Simulation summary

We ran r2SCAN on Y₂Co₂RhSn [C2/m] (remark: doubtful: it relaxed to a cell whose proportions differ from the given one's by over 8%; without LO-TO splitting) and found that its maximum zone-center phonon frequency (no LO-TO splitting) is 251 cm-1.
When TiV₂Co₆Sn₃ [Immm] is calculated with PET-OMat-S (machine-learned potential) (remark: without LO-TO splitting), the maximum zone-center phonon frequency (no LO-TO splitting) is 271 cm-1.
When CaZrIr₂ [P4/mmm] (-4.5% biaxial strain parallel to (001)) is calculated with r2SCAN (remark: without LO-TO splitting), the maximum zone-center phonon frequency (no LO-TO splitting) is 252 cm-1.
When Pb3CdSe4 [C2/m] (-2.25% biaxial strain in the (010) plane) is calculated with r2SCAN (remark: without LO-TO splitting), the maximum zone-center phonon frequency (no LO-TO splitting) is 160 cm-1.
We ran PBEsol+SOC on L12 TaRh₃ (remark: without LO-TO splitting) and found that its maximum zone-center phonon frequency (no LO-TO splitting) is 229 cm-1.
When Be₂ZnAs₂ [P3m1] is calculated with PET-OMat-S (machine-learned potential) (remark: without LO-TO splitting), the maximum zone-center phonon frequency (no LO-TO splitting) is 560 cm-1.
We ran MACE-MPA-0 (machine-learned potential) on Ba₂CaTaS₆ [C2/m] (remark: without LO-TO splitting) and found that its maximum zone-center phonon frequency (no LO-TO splitting) is 385 cm-1.
When InGa3P4 [R3m] is calculated with r2SCAN (remark: without LO-TO splitting), the maximum zone-center phonon frequency (no LO-TO splitting) is 385 cm-1.
We ran r2SCAN on MgWO₄ [I4₁/a] (remark: without LO-TO splitting) and found that its maximum zone-center phonon frequency (no LO-TO splitting) is 905 cm-1. Experimentally, MgWO4 (wolframite, P2/c) has a highest zone-centre phonon of 916.8 cm⁻¹ (single crystal, Raman scattering).
When MgGdPtGe2 [I-4m2] is calculated with PET-OMat-S (machine-learned potential) (remark: without LO-TO splitting), the maximum zone-center phonon frequency (no LO-TO splitting) is 297 cm-1.
We ran r2SCAN on NaSc2BiO6 [R3] (at 4 GPa) (remark: without LO-TO splitting) and found that its maximum zone-center phonon frequency (no LO-TO splitting) is 675 cm-1.
When rutile SnO₂ [P4₂/mnm] (-1.2% biaxial strain parallel to (100)) is calculated with HSE06 (remark: without LO-TO splitting), the maximum zone-center phonon frequency (no LO-TO splitting) is 784 cm-1. As measured, unstrained SnO2 (P42/mnm) has a highest zone-centre phonon of 781 cm⁻¹ (Raman).
We ran PET-MAD-S 1.6 (machine-learned potential) on NbMo₅ [P4/mmm] (remark: without LO-TO splitting) and found that its maximum zone-center phonon frequency (no LO-TO splitting) is 230 cm-1.
When TiMoPd [P4/nmm] is calculated with PET-OMAD-S (machine-learned potential) (remark: without LO-TO splitting), the maximum zone-center phonon frequency (no LO-TO splitting) is 280 cm-1.
When PdSe₂ [P2₁/c] (at p = 3 GPa) is calculated with PBEsol (remark: without LO-TO splitting), the maximum zone-center phonon frequency (no LO-TO splitting) is 229 cm-1. In experiments on PdSe2 (orthorhombic puckered pentagonal layered, Pbca) at ambient pressure, the highest zone-centre phonon is 271.5 cm⁻¹ (300 K, Raman).
When PbHg₄SeTe₄ [R3m] is calculated with PBEsol (remark: without LO-TO splitting), the maximum zone-center phonon frequency (no LO-TO splitting) is 141 cm-1.
We ran HSE06 on Cd₄SSe₃ [Pmn2₁] (at p = 3 GPa) (remark: without LO-TO splitting) and found that its maximum zone-center phonon frequency (no LO-TO splitting) is 287 cm-1.
We ran PBEsol on ZrSi₂C₃ [Imm2] (-1.2% biaxial strain parallel to (100)) (remark: without LO-TO splitting) and found that its maximum zone-center phonon frequency (no LO-TO splitting) is 810 cm-1.
When Zn₃Be₃Se₅Te [P3m1] is calculated with r2SCAN (remark: without LO-TO splitting), the maximum zone-center phonon frequency (no LO-TO splitting) is 549 cm-1.
When Ti4TaC4 [I4/m] is calculated with HSE06 (remark: without LO-TO splitting), the maximum zone-center phonon frequency (no LO-TO splitting) is 697 cm-1.
When NaCl-type InSe (+2.25% biaxial strain parallel to (001)) is calculated with vdW-DF3-opt2 (remark: doubtful: the k-mesh, or the interpolation on it, may be too coarse; without LO-TO splitting), the maximum zone-center phonon frequency (no LO-TO splitting) is 126 cm-1. As measured, unstrained InSe (gamma (layered), R3m) has a highest zone-centre phonon of 227 cm⁻¹ (Raman).
We ran PET-OMAD-S (machine-learned potential) on YRh₄CuGa₂ [P4/mmm] (remark: without LO-TO splitting) and found that its maximum zone-center phonon frequency (no LO-TO splitting) is 244 cm-1.
We ran PBEsol on Ca4OS3 [Pmn21] (+1.2% shear strain between [100] and [010]) (remark: without LO-TO splitting) and found that its maximum zone-center phonon frequency (no LO-TO splitting) is 374 cm-1.
We ran PBEsol on MgNaAgSnS₄ [I4̄] (+1.6% uniaxial strain parallel to [001]) (remark: without LO-TO splitting) and found that its maximum zone-center phonon frequency (no LO-TO splitting) is 343 cm-1.
We ran PBEsol on YInSc₂Ga₂N₆ [Cm] (remark: without LO-TO splitting) and found that its maximum zone-center phonon frequency (no LO-TO splitting) is 701 cm-1.
We ran r2SCAN on In₃AlP₄ [Pm] (remark: without LO-TO splitting) and found that its maximum zone-center phonon frequency (no LO-TO splitting) is 413 cm-1.
We ran r2SCAN on In3Ga3AlAs7 [R3m] (remark: without LO-TO splitting) and found that its maximum zone-center phonon frequency (no LO-TO splitting) is 370 cm-1.
When Pb4GeS3Se2 [I4mm] is calculated with LDA (remark: without LO-TO splitting), the maximum zone-center phonon frequency (no LO-TO splitting) is 236 cm-1.
When Mg₂GaSi [Amm2] is calculated with PBEsol (remark: without LO-TO splitting), the maximum zone-center phonon frequency (no LO-TO splitting) is 336 cm-1.
We ran PBEsol on Cu₃SbS₄ [P4̄3m] (remark: without LO-TO splitting) and found that its maximum zone-center phonon frequency (no LO-TO splitting) is 311 cm-1. In the lab, Cu3SbS4 (I-42m) shows a highest zone-centre phonon of 344 cm⁻¹ (film, Raman).
We ran rVV10 on SnSe [P3m1] (+2.4% biaxial strain parallel to (0001)) (remark: doubtful: it relaxed to a cell whose proportions differ from the given one's by over 8%; without LO-TO splitting) and found that its maximum zone-center phonon frequency (no LO-TO splitting) is 155 cm-1.
We ran HSE06 on LaPdBi₂ [P4/nmm] (remark: without LO-TO splitting) and found that its maximum zone-center phonon frequency (no LO-TO splitting) is 138 cm-1.